Crystal; Symmetry; Case; observed; Functional; Remark; Result
MnP-type palladium monosilicide; Pnma, orthorhombic; -; volume = 14.65 Å³/atom (diffraction); DFT (LDA); -; V/N 14.4 Å3/atom
PtSnSe4; -; 2D sheet, +1% in-plane biaxial strain; -; DFT (LDA); -; valence band maximum below the vacuum level 5.70 eV
MoWO4; P-6m2, hexagonal; +1% strain along [1-100], no Poisson relaxation; -; PET-MAD-S 1.6+D3(BJ) (machine-learned potential); without LO-TO splitting; highest-frequency Γ mode without LO–TO splitting 774 cm^-1
TiPd2PtSi4; Pm, monoclinic; -; -; SevenNet-l3i5 (machine-learned potential); doubtful: it relaxed to a cell whose proportions differ from the given one's by over 8%; "polycrystalline shear modulus in the Voigt-Reuss-Hill approximation 39.75 GPa; Young's modulus (Voigt–Reuss–Hill average) 108.2 GPa; VRH Poisson's ratio 0.361; longitudinal sound velocity vl (polycrystalline) 4.889 km/s; transverse acoustic velocity vT in polycrystalline form 2.280 km/s; Debye temperature from elastic constants 307.1 K"
carborundum (SiC); P6_3/mmc, hexagonal; -; SiC (cubic, F-43m): smallest direct gap = 6.0 eV (300 K); DFT-HSE06; -; computed minimum direct band gap 1.594 eV
cadmium monosulfide (CdS); P6_3/mmc, hexagonal; -; CdS (P63mc): static permittivity = 9.5 (single crystal, surface-wave substrate); DFT-PBEsol; doubtful; ε(0) 29.8
RuTaN2; P-6m2, hexagonal; -; -; DFT-PBE; -; "density ρ 11.99 g/cm3; average nearest-neighbor distance ⟨dNN⟩ 2.186 Å; a 2.950 Å; cell parameter along the c axis 5.695 Å; average of the 6 shortest interatomic distances from the Ru site 2.293 Å"
Sc5AlN6; C2/m; -; -; SevenNet-0+D3(BJ) (machine-learned potential); -; "polycrystalline shear modulus in the Voigt-Reuss-Hill approximation 115.7 GPa; Young's modulus (Voigt–Reuss–Hill average) 296.0 GPa; VRH Poisson's ratio 0.279; longitudinal sound velocity vl (polycrystalline) 9.311 km/s; transverse acoustic velocity vT in polycrystalline form 5.157 km/s; Debye temperature from elastic constants 776.7 K"
gallium mononitride (GaN); -; under biaxial strain of +1% in the (0001) plane; unstrained GaN (P63mc): volume = 11.52 Å³/atom (diffraction); DFT-r2SCAN; -; V/N 11.9 Å3/atom
GaIn3TeSe3; P3m1, trigonal; -2% axial strain in the [0001] direction; -; PBE+D3(BJ); -; V/N 29.2 Å3/atom
Ga2ZrSc; Pmmm, orthorhombic; -; -; SCAN; -; computed energy gap 0.00 eV
Pt3CoSi4; Pm, monoclinic; under biaxial strain of +1.5% in the (001) plane; -; DFT-r2SCAN; -; "longest Co bond length in the first coordination shell 2.879 Å; lattice strain Δd/d0 of the (001) planes -1.260 %"
AlBiSc2O6; R3, rhombohedral; -; -; MACE-MPA-0+D3(BJ) (machine-learned potential); -; V/N 12.0 Å3/atom
ZnCdO2; P3m1, trigonal; -3% axial strain in the [0001] direction; -; DFT-PBEsol; -; "a 3.428 Å; cell parameter along the c axis 10.92 Å; density ρ 6.271 g/cm3; average nearest-neighbor distance ⟨dNN⟩ 2.035 Å; minimum distance from O to its nearest neighbors 1.941 Å; longest O bond length in the first coordination shell 2.201 Å"
Sn3Si7; R3m, rhombohedral; +3% strain along [11-20], no Poisson relaxation; -; DFT-PBEsol; -; "D(E) averaged from about 0.2 eV below to about 0.2 eV above EF 0.054 states/eV per atom; strain energy Es 8.052 meV/atom; axial stress under uniaxial loading (tensile positive) 3.572 GPa"
Nb2HfO6; C2, monoclinic; keeping the HfTi2O6 lattice; -; DFT-PBE; -; D(E) averaged from about 0.2 eV below to about 0.2 eV above EF 0.620 states/eV per atom
RuVSi; F-43m, cubic; -; -; PET-OMat-S (machine-learned potential); -; V/N 15.5 Å3/atom
magnesium monoxide (MgO); -; under 10 GPa pressure; MgO (Fm-3m) at ambient pressure: volume = 9.33 Å³/atom (diffraction); DFT-PBEsol; -; V/N 8.8 Å3/atom
SnGeSi4N8; Pm, monoclinic; -; -; DFT-PBE; doubtful; direction-averaged hole mass mh (harmonic mean) 1.469 m_0
LiNi2Sn; Fm-3m; -; -; MACE-MPA-0 (machine-learned potential); -; bulk modulus B0 112 GPa
GePbCSn; P3m1, trigonal; -; -; DFT-PBE; -; ΔHf 0.74 eV per atom
Ga5AlN6; Cm; +4.5% biaxial strain in the (100) plane; -; PBEsol+D3(BJ); -; direction-averaged hole mass mh (harmonic mean) 0.367 m_0
Ti3Co3Ge2Si; P-62m; -; -; PW91; doubtful: it includes the strain energy of another functional's geometry; ΔHf -0.65 eV per atom
VTiSi2; Immm, orthorhombic; -; -; DFT-PBEsol; -; "a 3.416 Å; b lattice parameter 4.224 Å; cell parameter along the c axis 7.436 Å; density ρ 4.797 g/cm3; average nearest-neighbor distance ⟨dNN⟩ 2.518 Å"